Computed values

Formula, Space group, System, Functional, Remark, Calculated bandgap energy [eV], measured
BaCuSnZn, R3m, constrained to the BaCuZnAl lattice, HSE, -, 0.00, -
Al3Cu3NbTa, P4mm, -, WC, -, 0.00, -
BiSeBr, P21/m, -, GGA-PBEsol, -, 1.19, BiSeBr (Pnma): optical gap = 1.54 eV (light polarised E perpendicular to c)
Ir7Ga, Fm-3m, -, HSE, -, 0.00, -
IO3Rb, Pmn2_1, -, HLE17, -, 2.79, IO3Rb (R3m): band gap = 4.0 eV (powder)
O2SeY2, P-3m1, "(0001) biaxial strain, ε = +3.6%", EV93, -, 2.92, -
ordered Hg0.75Zn0.25S0.25Te0.75, R3m, "(11-20) biaxial strain, ε = -1.2%", HISS, -, 0.82, -
Cd3CoNi2, P4/mmm, -, DFT-LDA, -, 0.00, -
AcHgIO6, P312, "(10-10) biaxial strain, ε = +1%", HSE, -, 3.06, -
LaPt4Zn, F-43m, -, r2SCAN+D3(BJ), -, 0.00, -
NbS, P-6m2, "(10-10) biaxial strain, ε = +2%", N12-SX, -, 0.00, -
SnCdSe2, P63mc, -, TASK, -, 1.48, -
SSb2Zn, R3m, -, B3LYP, -, 1.47, -
Ga3AlSb4, Amm2, -, HSE, -, 0.92, -
AgAl4Cu, R-3m, -, r2SCAN+rVV10, -, 0.00, -
NbO4Y, F-43m, -, GGA-PBEsol, -, 4.78, "NbO4Y (monoclinic fergusonite, C2/c): band gap = 4.55 eV (powder, UV-vis diffuse reflectance)"
LaPd4Zn, Cmmm, "(100) biaxial strain, ε = -3%", SCAN, -, 0.00, -
SeSiTh, I4/mmm, +3% [110]/[001] shear strain, r²SCAN, -, 0.00, -
LaAgCdSb2, P3m1, -, DD-r2SCANH, -, 0.67, -
La2O2Sr2Te3, C2/m, -, optB86b-vdW, -, 1.09, -
ordered YAgZn0.5Hg0.5Ga2, C222, -, HSE, -, 0.00, -
MoP4TaW2, P3m1, -, GGA-PBEsol, -, 0.00, -
As6Ga5In, P31m, uniaxially strained by +1.5% along [11-20], r2SCAN+rVV10, -, 0.51, -
As2In5N2P, R3m, -, EV93, -, 0.00, -
BaO3S, P2_1/m, -, HISS, -, 6.58, -
O8PbSi2Sn, P2/m, -, r²SCAN, doubtful: two programs disagree under PBEsol, 1.42, -
ordered GeS0.5Se1.5, Cm, -, HISS+SOC, -, 1.93, -
Al2CdSe4, P-42m, constrained to the CuAl2Se4 lattice, mBEEF, -, 2.74, "unstrained Al2CdSe4 (I-4): band gap = 3.08 eV (13 K, optical energy gap)"
InGa5Sb6, R3, -2% biaxial strain in the (0001) plane, r²SCAN, -, 0.30, -
InAg, P63/mmc, -, HSE, -, 0.00, -
ordered AlP0.6Sb0.4, R3m, "(10-10) biaxial strain, ε = -3%", HSE, -, 0.34, -
HgO6Ra2Se, Fm-3m, -, AM05+U, -, 0.00, -